Computed values

| Crystal | Symmetry | Case | measured | Theory | Remark | Result |
|---|---|---|---|---|---|---|
| SrAg7FeV7F48 | Cm | - | - | r2SCANh | the magnetic order is undecided | net spin moment 0.1 Bohr magnetons per atom |
| GeSb2Se4(0001) | R3m | - | - | r2SCAN+D4 | - | surface energy σ 0.1 J/m² |
| AlZr6Nb6N15 | C2/m | (001) surface | - | r²SCAN | - | electron work function 4.8 eV |
| CsRb3Cd4Cl12(10-1) | Pm | - | - | r2SCAN+rVV10 | - | surface energy σ 0.3 J/m² |
| Rh5CuIn6(213) | Pmmn | - | - | r2SCAN+rVV10 | - | surface energy σ 1.4 J/m² |
| SrIn2Se2 | R-3m | - | - | HSE06 | - | calculated E_gap 1.0 eV |
| NaZn3GaSe5 | P212121 | - | - | HSE06 | - | calculated E_gap 2.4 eV |
| SrGeO3 | P-1 | - | SrGeO3 (Pm-3m): bulk modulus 194 GPa (powder X-ray diffraction in a diamond anvil cell) | r²SCAN | - | bulk modulus B 80 GPa |